First-principles data

According to r2SCAN, the (11-20) face of Li-Ga compound Li2Ga7 [#160] has a specific surface energy of 0.91 J m⁻².
According to r2SCAN+rVV10, the (121) face of lanthanum rhenium oxide La2ReO5 [#87] has a specific surface energy of 1.23 J m⁻².
According to r2SCANh, InB3O6 [#5] has a calculated band gap Eg of 5.12 eV.
According to r2SCAN, the (10-1) face of manganese aluminum boride Mn3Al2B2 [#10] has a specific surface energy of 1.81 J m⁻².
At the PBEsol level, the (101) surface of V3N2 [Pmn21] shows a specific surface energy of 2.68 J m⁻².
At the r2SCAN level, the Fe-Zn compound Fe4Zn5 [#139] shows an average interband ε2 from 800 to 2500 nm of 27.1, an average 700–1350 nm optical absorption per particle volume for a small spherical nanoparticle in water of 5.3 μm² per μm³ and an average 400–700 nm optical absorption per particle volume for a small spherical nanoparticle in water of 18.5 μm² per μm³.
According to r2SCAN with spin-orbit coupling, ordered ZnSe0.8S0.2 [#82] has a r²SCAN linear spin-splitting constant α_CBM of 0.00 eV Å, a r2SCAN Rashba fraction of the CBM spin texture of 0.00 % and a valley splitting energy at the top of the valence band with the r2SCAN meta-GGA of 0.000 meV.
According to r2SCAN, the rubidium palladium fluoride Rb3Pd4F12 [#229] has a formation energy from the elements of -1.99 eV/atom.
At the r2SCAN level, NaAgGa6 [P4/mmm] shows a calculated density of 5.73 g/cc, an energy relative to the most stable decomposition products of 32 meV per atom, an E_coh per atom of 2.71 eV/atom and a density of states at the Fermi energy of 0.23 per eV per atom.
At the r2SCAN level, the (21-30) face of scandium iridium aluminum germanide Sc3IrAl3Ge2 [#189] shows a specific surface energy of 1.48 J m⁻².
At the r2SCAN, intrinsic part, bands filled at 300 K level, the V-W-Cr compound V2WCr [#71] shows a SHC for spin along the spin-current direction (r2SCAN) of 130 ħ/e S/cm and a σSH (r2SCAN) of -210 ħ/e S/cm.
According to r2SCAN+rVV10, the tin telluride SnTe3 [#123] has a calculated density of 6.55 g/cc, an energy relative to the most stable decomposition products of 60 meV per atom, an E_coh per atom of 2.83 eV/atom and a density of states at the Fermi energy of 0.44 per eV per atom.
According to r2SCAN, the Ba-Ir-Au compound Ba12Ir2Au5 [#6] has a formation energy from the elements of -0.45 eV/atom.
According to r2SCAN, the (010) face of ordered Cd0.75Zn0.25O [#31] has a specific surface energy of 0.92 J m⁻².
According to perturbation theory (r2SCAN), ThOTe [#129] (temperature: 600, bands: hse06, carriers: holes, doping: 19) has an ε_inf specified in the AMSET settings of 9.8.
According to r2SCAN, La3GaGe3 [Imm2] has a calculated density of 6.54 g/cc, an energy relative to the most stable decomposition products of 30 meV per atom, an E_coh per atom of 4.63 eV/atom and a density of states at the Fermi energy of 0.49 per eV per atom.
At the r2SCAN level, the calcium manganese telluride CaMnTe2 [#166] shows a maximum local magnetic moment of 4.55 Bohr magnetons, a saturation magnetic polarisation Js of 0.00 T and an energy by which FM order is favored over the best competing order of -5 meV per magnetic atom.
At the r2SCANh level, LiSr2InB4O10 [P21/c] shows a volume per atom of 11.3 Å³ per atom. In experiments on LiSr2InB4O10 (P21/c), the volume is 11.30 Å³/atom (diffraction).
At the r2SCAN level, Sc4P3S [I4/mmm] shows a magnetic moment of 0.00 Bohr magnetons per atom.
According to HSE06 with spin-orbit coupling, CuPt-ordered Ga0.5Al0.5As [#160] has a coefficient of the k-linear term in the conduction-band-edge spin splitting calculated with HSE06 of 0.14 eV Å, an overall proportion of CBM spin polarization along one axis from HSE06 of 50 %, an offset of the smallest direct gap above the band gap from the HSE06 hybrid functional with spin-orbit interaction of 0.00 eV, a HSE06 VBM valley splitting of 0.000 meV, a Rashba-like share of the spin pattern at the bottom of the conduction band (HSE06 hybrid functional) of 100 % and a Rashba character of the spin texture around the valence band maximum in HSE06 of 0.00 %.
According to r2SCAN+U, NaLa4S5 [I4/m] has a calculated band gap Eg of 0.00 eV.
According to r2SCAN, the Ta-V-W compound TaVW [#129] has a magnetic moment of 0.00 Bohr magnetons per atom.
At the G0W0 with spin-orbit coupling level, MgCdSeS [P3m1] shows a calculated band gap Eg of 2.83 eV.
According to r2SCAN, Co3Ge2Si [#1] has a Fermi velocity (RMS average) of 1.39 10⁵ m/s, a ħω_p,a of 0.93 eV, an unscreened plasma frequency along b of 0.93 eV and a plasma frequency ωp along c of 0.90 eV.